Simulation summary

Formula  Symmetry  System  Method  Remark  Result  observed
B2 CoGa  -  -  PBEsol  -  bulk modulus B$_0$ 201 GPa  -
2H-SZn  -  -  LDA  -  m$_e$* 0.17 m_e  electron mass = 0.28 m_e (experimental value quoted from Madelung's 1992 compilation)
HgNa$_2$O$_2$  I4/mmm, #139  -  PBEsol  -  atomic volume 15.4 A^3/atom  volume = 15.58 Å³/atom (diffraction)
ordered MoAs$_{0.5}$P$_{0.5}$  P$\bar{6}$m2, #187  at the lattice parameters of Ta$_2$AsP  PBEsol  -  ρλ perpendicular to the c-axis 13.51 10⁻¹⁶ Ω m²; c-axis resistivity scaling figure of merit (ρ$_{0λ}$) 9.304 10⁻¹⁶ Ω m²  -
As$_2$Ta  C2/m, #12  -  PET-OMAD-S (machine-learned potential)  without LO-TO splitting  highest optical phonon frequency at Γ 265 cm^-1  highest zone-centre phonon = 286 cm⁻¹ (by Raman scattering, on a single crystal)
CGe  R$\bar{3}$m, #166  uniaxial strain ε = -1.2% along [0001]  PBEsol  -  C13 44.72 GPa; C33 451.0 GPa; C44 99.94 GPa; strain energy 2.421 meV/atom; longitudinal stress in uniaxial tension (+) or compression (−) -5.095 GPa; ν (Hill average) 0.188  -
ordered Ga$_{0.75}$Al$_{0.25}$P  P$\bar{4}$m2, #115  -  PBEsol  -  bulk modulus B$_0$ 85 GPa  -
zinc-blende ZnSe  F-43m  -  vdW-DF2  -  atomic volume 25.9 A^3/atom  volume = 22.76 Å³/atom (diffraction)